Simulation summary

compound; space group; case; method; remark; result; measured
Ti3Sb; #223; -0.8% biaxial strain parallel to (001); r2SCAN; -; "mean density of states in a window of roughly ±0.2 eV centred on EF 1.580 states/eV per atom; E_strain 1.987 meV per atom; direction-averaged in-plane stress σip (positive for tension) -2.020 GPa"; -
YLuH2O2S2; #6; +1.2% biaxial strain parallel to (001); r2SCAN; -; volume 15.3 Å3/atom; -
Zr3Fe2Au; #123; -; PBEsol; -; volume 16.6 Å3/atom; -
B2 CoFe; -; -; PBEsol+SOC; -; "mean density of states in a window of roughly ±0.2 eV centred on EF 0.814 states/eV per atom; largest atomic spin magnetic moment 2.730 μB; maximum magnitude of the site-projected orbital moment 0.067 μB"; ordered moment 2.9 μB (for Fe)
LaAu4Al3; #123; -; PET-OMat-S (machine-learned potential); -; volume 20.4 Å3/atom; -
ordered In0.75Ga0.25P0.75Sb0.25; #8; +3% uniaxial strain parallel to [010]; PBEsol; doubtful: the gap is so narrow that the bands may be crossed or inverted; theoretical bandgap 0.02 eV; -
NaLiGeTeO6; #146; +2% biaxial strain parallel to (0001); PBEsol; -; volume 12.1 Å3/atom; -
zinc aluminate; #111; at the lattice parameters of CdAl2O4; PBEsol; -; "Hill shear modulus 44.22 GPa; aggregate Young's modulus Y (VRH) 111.3 GPa; stiffness matrix element C11 118.8 GPa; stiffness matrix element C12 92.35 GPa; stiffness matrix element C13 36.22 GPa"; "unstrained ZnAl2O4 (Fd-3m): Young's modulus 282 GPa (polycrystal); unstrained ZnAl2O4 (gahnite, Fd-3m): shear modulus 95.1 GPa (Voigt-Reuss-Hill average, Brillouin scattering)"
Zr4AlSiC2; #187; -; PBEsol; -; volume 16.4 Å3/atom; -
CdBiAsO5; #2; -1.5% biaxial strain parallel to (001); HSE06; -; theoretical bandgap 4.38 eV; -
silicon disulfide; #205; -; HSE12s; -; theoretical bandgap 0.00 eV; -
ordered GeSe0.5S1.5; #26; -; LAK; doubtful: it includes the strain energy of another functional's geometry; formation energy from the elements 0.05 eV/atom; -
Sn3Se4; #55; -; MACE-MPA-0 (machine-learned potential); doubtful: it relaxed to a cell whose proportions differ from the given one's by over 8%; lowest q = 0 optical phonon frequency ν_opt (minus sign if imaginary) 21.59 cm-1; -
CsVCl6; #216; -; LDA+SOC; -; electron band mass 1.44 m_0; -
Be2Hg2ZnTe5; #119; -; MACE-MPA-0 (machine-learned potential); -; lowest q = 0 optical phonon frequency ν_opt (minus sign if imaginary) 17.38 cm-1; -
BaMgCdGa2; F222; -; PET-OMat-S (machine-learned potential); -; "Hill shear modulus 22.72 GPa; aggregate Young's modulus Y (VRH) 56.67 GPa; Poisson's ratio from the Hill-averaged bulk and shear moduli 0.247; isotropic aggregate VP 3.577 km/s; polycrystalline transverse sound velocity 2.073 km/s; elastic-constant Debye temperature TD 231.3 K"; -
LuVNO; P4/mmm; +3% biaxial strain in the (001) plane; HSE06; -; volume 12.5 Å3/atom; -
triiron aluminide; #225; +0.75% uniaxial strain parallel to [110]; r2SCAN; doubtful: the cells may differ in a second way, such as a distortion that only some of them made, so their differences needn't come from the stated change; "mean density of states in a window of roughly ±0.2 eV centred on EF 0.601 states/eV per atom; mean Fermi speed 4.161 10⁵ m/s; spin polarization near EF -43.51 %; largest atomic spin magnetic moment 2.637 μB; orbital part of the moment on the most strongly magnetic element 0.056 μB; E_strain -9.422 meV per atom"; unstrained Fe3Al (Fm-3m): ordered moment 1.46 μB (for Fe, Fe II site, average)
FeAu2In2; #164; -; PBEsol; -; volume 19.5 Å3/atom; -
Sc4RhAg3; P4/mmm; -; MS-B86bl; -; formation energy from the elements -0.51 eV/atom; -
YGaCO; #186; -; PBEsol; -; electron band mass 0.62 m_0; -
V3FeN; #63; -; LDA; doubtful: it includes the strain energy of another functional's geometry; formation energy from the elements -0.77 eV/atom; -
ZnMn2GeO6; #146; -; r2SCAN; -; net spin moment 0.20 μ_B/atom; -
CrIr2Zn; #123; -; PBEsol+DMFT; -; theoretical bandgap 0.00 eV; -
IrSn2; #225; +0.8% biaxial strain parallel to (001); HSE06; -; "mean density of states in a window of roughly ±0.2 eV centred on EF 0.352 states/eV per atom; mean Fermi speed 8.865 10⁵ m/s"; -
copper(III) fluoride; #12; +1.5% shear, axes [010] and [001]; r2SCAN+D3(BJ); -; "strong optical absorption onset E_onset at 10 μm⁻¹ 2.162 eV; reflectance (589 nm) 20.58 %; n(589 nm) 2.591; Im(ñ) at 589 nm 0.394; n(193 nm) 0.579; Im(ñ) at 193 nm 0.196"; -
Mg2Sc2Li; #139; -; LDA; -; mean density of states in a window of roughly ±0.2 eV centred on EF 1.050 states/eV per atom; -
ScHfIn4; #216; -; PBEsol; doubtful: two programs disagree under PBEsol; n(589 nm) 3.757; -
Ge2H4O2SSe; #7; -; HSE06+BSE; -; "lowest direct exciton binding energy 0.606 eV; real part of the complex refractive index at 589 nm with excitonic effects 2.330"; -
VCrO2; R-3m; spins up-up-down; PBEsol; -; net spin moment 0.21 μ_B/atom; -
B8 magnesium telluride; -; +3% biaxial strain parallel to (0001); M06-SX; -; theoretical bandgap 1.51 eV; unstrained MgTe (phase not stated): band gap 3.49 eV
ZrAu4; #87; +1% biaxial strain parallel to (001); PBEsol; -; volume 17.6 Å3/atom; -